DFT results

## tetragonal Tl$_6$SeI$_4$ (P4/mnc, #128)
rVV10 results
formation energy: -0.58 eV/atom
experimental value: formation enthalpy = -609.7 kJ/mol (298 K, EMF)

## cubic BaB$_6$ (Pm-3m, #221)
HSE06+D3 results
B$_0$: 159 GPa

## cubic KI (Fm-3m, #225)
MS2 results
rigidity modulus μ of the isotropic aggregate: 6.47 GPa
aggregate Young's modulus: 16.5 GPa
orientation-averaged Poisson's ratio: 0.275
elastic modulus C$_{11}$: 29.5 GPa
elastic modulus C$_{12}$: 3.6 GPa
elastic modulus C$_{13}$: 3.6 GPa
experimental value: shear modulus = 5.96 GPa (NaCl structure, polycrystal, 298 K, Voigt-Reuss-Hill average of single-crystal constants, from single-crystal elastic constants), Young's modulus = 14 GPa, Poisson's ratio = 0.3, C11 = 26.7 GPa (single crystal, 293 K, ultrasonic), C12 = 4.5 GPa (ultrasonic pulse technique)

## rutile MnF$_2$ (P4$_2$/mnm, #136)
revPBE+D3 results
remark: D3 may have made this false
cell length a: 4.910 Å
unit-cell edge length c: 3.337 Å
experimental value: a = 4.87, c = 3.3 Å (rutile)